Simulation summary

NbCo2 (P63/mmc) / HSE06 (remark: doubtful) / volume 13.5 Å³ per atom [experimental value: NbCo2 (Fd-3m): volume 12.95 Å³/atom (diffraction)]
ZrFeGa$_5$ (P4/mmm) / WC / reflectance at 589 nm 47.61 % / refractive index at 589 nm 3.976 / extinction coefficient at 589 nm 2.365 / refractive index at 193 nm 1.208 / extinction coefficient at 193 nm 2.826